Calculated properties

Formula; Space group; Case; lab value; Functional; Calculated bandgap [eV]
Mg3HgS4; Cmmm; -; -; hybrid DFT (HSE06); 1.14
LaInF6; Fm-3m; (001) biaxial strain, ε = -1%; -; DSH+SOC; 12.23
AsCl2Br; P1; -; -; GW (G0W0@r²SCAN); 4.12
magnesium germanium nitride; R3m; +0.5% strain applied along the [0001] axis; MgGeN2 (Pna21): band gap = 4.28 eV (film, optical transmittance); HLE17; 0.50